Computed values

- SnGe4Te4Se in R3m, #160, start: r²SCAN: G0W0@r²SCAN G0W0-corrected r2SCAN minimum direct band gap 0.91 eV, difference between the direct and fundamental band gaps (G0W0 from r2SCAN) 0.02 eV
- yttrium manganese zirconium oxide Y17MnZr6O36 in P1, #1: r2SCAN theoretical density 5.19 g/cm3, decomposition energy (negative if stable) 100 meV/atom, energy of cohesion 7.14 eV atom⁻¹
- MnGe2O6 in P4_2/mnm, #136: HSE06 calculated band gap 3.1 eV
- silicon(IV) selenide (SiSe2) in Ibam, #72, Mn on the Si site (Mn(Si)): r²SCAN+rVV10, against HSE06's band edges acceptor ionisation energy (E_A − E_V) 1.08 eV, min(E_T − E_V, E_C − E_T) for the deepest defect level 1.08 eV
- scandium iron silicide ScFe3Si2 in P6/mmm, #191: r2SCAN total magnetic moment per atom 0.0 Bohr magnetons per atom
- indium selenide InSe3 in P1, #1: r²SCAN+rVV10 bulk modulus B_0 20 GPa
- rubidium lithium tin oxide RbLiSnO2 in C2/m, #12: r²SCAN+rVV10 modulus of elasticity in shear 13 GPa, tensile modulus 35 GPa
- rutile hafnium(IV) oxide: r2SCAN volume per atom 13 Å^3/atom [measured: HfO2 (P21/c): volume = 11.53 Å³/atom (diffraction)]